rev-vdW-DF2 gives MnPS3 [C2/m] (-0.75% [010] uniaxial strain) a net magnetic moment μ of 0.0 μ_B/atom.
DFT (PBE) gives Ti6BSi2 [P-62m] (biaxially strained by +1.6% in the (0001) plane) a calculated E_gap of 0.0 eV.
DFT (PBEsol) gives hcp Ag [P63/mmc] (-1.5% biaxial strain in the (0001) plane) an atomic volume of 16 Å³ per atom. Experiment gives unstrained Ag (P63/mmc) a volume of 17.81 Å³/atom (diffraction).
DFT-LDA predicts that TiMoN2 [P-6] (+1% [11-20] uniaxial strain) (remark: doubtful) has a density of states within about 0.4 eV of the Fermi energy of 0.244 states/eV per atom.
PBE0@PBE gives 2H-AlN (biaxially strained by +2% in the (0001) plane) a calculated E_gap of 5.8 eV. Measurements on unstrained AlN (P63mc) find a band gap of 5.9 eV.
HSE06@PBE predicts that GeSi2 [P3m1] (+2% [0001] uniaxial strain) has a calculated smallest direct gap of 1.995 eV.
PBE+U predicts that EuCo4Al [P6/mmm] has a net magnetic moment μ of 0.4 μ_B/atom.
DFT (PBEsol) gives Zr3Al3C5 [P63/mmc] (biaxially strained by -3.6% in the (11-20) plane) a calculated E_gap of 0.0 eV. Experimentally, unstrained Zr3Al3C5 (P63/mmc) has a band gap of 0 eV (metallic, no gap).
rev-vdW-DF2 predicts that Ge3Sn2C3 [P3m1] has a calculated E_gap of 0.0 eV.
DFT (PBE) predicts that a sheet of CoMoS2Se2 has a net magnetic moment μ of 0.2 μ_B/atom.
r2SCAN+D3(BJ) predicts that GaBN2 [Pmm2] has a calculated smallest direct gap of 2.347 eV.
PW91 gives Na2MgMn3O8 [R-3m] a calculated E_gap of 1.1 eV.
PET-OMat-S+D3(BJ) (machine-learned potential) gives ZnSiN2 [R3m] (+2.4% biaxial (0001) strain at constant perpendicular cell length) a lowest optical phonon frequency at Γ (imaginary shown as negative) of 173.7 1/cm.
DFT (PBEsol) gives MgCo6Sn6 [P6/mmm] a calculated density of 8.947 g/cm^3, a mean NN distance of 2.615 Å, a unit cell dimension a of 5.287 Å, a lattice parameter c of 8.358 Å and a first-shell ⟨d⟩ at the Sn site of 2.651 Å.
LAK gives Na4IrO4 [I4/m] a net magnetic moment μ of 0.2 μ_B/atom.
HSE06@PBE predicts that ordered Ge0.5Si0.5C [P-4m2] (biaxially strained by -0.75% in the (001) plane) has a calculated E_gap of 2.3 eV.
GLLB-SC predicts that Mg3F2Br4 [I4/mmm] (biaxially strained by +1.2% in the (001) plane) has an orientationally averaged effective hole mass (harmonic average) of 1.477 m_e.
GLLB-SC gives GaAl5As6 [Cm] (remark: doubtful) an electron effective mass of 0.33 m_e.
DFT (PBE) gives cubic perovskite BaTiO3 (-3% biaxial (111) strain at constant perpendicular cell length) an E_strained − E_unstrained of 33.16 meV atom⁻¹ and an average of the two in-plane principal stresses (tension taken as positive) of -14.11 GPa.
GFN1-xTB (tight binding) gives W3MoSe8 [Pmm2] (-1.6% uniaxial strain along [100]) an atomic volume of 19 Å³ per atom.
HSE06@PBE gives Ga2Al2GeO8 [C2/m] a calculated E_gap of 4.9 eV.
DFT (PBE) predicts that TiN [Fm-3m] (lattice parameters set to ZrN values) has a mean NN distance of 2.300 Å and an avg. NN distance at the Ti site (6 neighbors) of 2.300 Å.
DFT-LDA predicts that PbGeO3 [Cm] (+1% [100] uniaxial strain) has a unit cell dimension a of 13.75 Å, a b lattice parameter of 2.959 Å, a lattice parameter c of 7.233 Å, a calculated density of 7.550 g/cm^3, a mean NN distance of 1.910 Å and a minimum first-shell coordination distance d_min of O of 1.739 Å. In the lab, unstrained PbGeO3 (phase not stated) shows a density of 6.54 g/cm³ (single crystal).
DFT (PBE) predicts that InGa7P5As3 [Cm] has a unit cell dimension a of 26.21 Å, a b lattice parameter of 3.996 Å, a lattice parameter c of 6.927 Å, a calculated density of 4.515 g/cm^3, a mean NN distance of 2.413 Å and a β (conventional cell) of 95.06 degrees.